Computed values

We ran GGA-PBEsol on Ru2VO6 [Cmmm, orthorhombic] and found that its bulk modulus is 275 GPa.

We ran SevenNet-l3i5 (machine-learned potential) on LaY2Co4Pb2 [C2/m, monoclinic] and found that its shear modulus (Hill average) is 24.61 GPa, its Young's modulus (Hill average) is 66.86 GPa, its Poisson's ratio (Hill average) is 0.358, its longitudinal speed of sound in a polycrystal is 3.599 km/s, its transverse speed of sound in a polycrystal is 1.691 km/s and its elastic Debye temperature is 206.3 K.

When Rb2MoF6 [P-3m1, trigonal] (with the lattice vectors of Cs2MoF6) is calculated with HSE06 (remark: doubtful: the cells may be in different spin or electronic states, so their differences needn't come from the stated change), the largest spin moment on one atom is 1.741 μB.

We ran r²SCAN on In4GaPAs4 [Imm2, orthorhombic] (remark: doubtful: the gap is so narrow that the bands may be inverted) and found that its hole mass (harmonic mean over directions) is 0.057 m_e.

When Cs2AlH5 [P4/mmm, tetragonal] is calculated with r²SCAN, the formation energy is -0.32 eV per atom.

As measured, unstrained CdS (F-43m) has a volume of 24.81 Å³/atom (diffraction). We ran HSE06 on zinc-blende CdS [F-43m] (+3% uniaxial strain along [110]) and found that its volume is 25.7 Å³ per atom.

We ran r²SCAN on KAgHgS2 [C2/m, monoclinic] (-1.5% equibiaxial strain in (010)) and found that its volume is 26.3 Å³ per atom.

When Cu2CdSiS2Se2 [C2, monoclinic] (sheared by +2.25% between the [100] and [010] axes) is calculated with PBEsol+D3(BJ), the calculated band gap is 0.54 eV.

When CsCoC4O4 [I-4, tetragonal] (-0.5% equibiaxial strain in (001)) is calculated with r²SCAN, the lattice constant a is 8.285 Å, the lattice constant c is 5.342 Å, the density is 2.752 g/cm³, the mean distance to the nearest neighbour is 1.423 Å, the shortest distance from Co to its first shell of neighbours is 1.739 Å and the longest distance from Co to its first shell of neighbours is 1.739 Å.

When NiPt3Te4 [Fmmm, orthorhombic] is calculated with TM, the formation energy is -0.06 eV per atom.

When AgPSe [Pnma] is calculated with r²SCAN, the calculated band gap is 0.00 eV.

We ran GGA-PBEsol on BaPd2Sb2 [I4/mmm] (+2.4% uniaxial strain along [100]) and found that its volume is 24.4 Å³ per atom.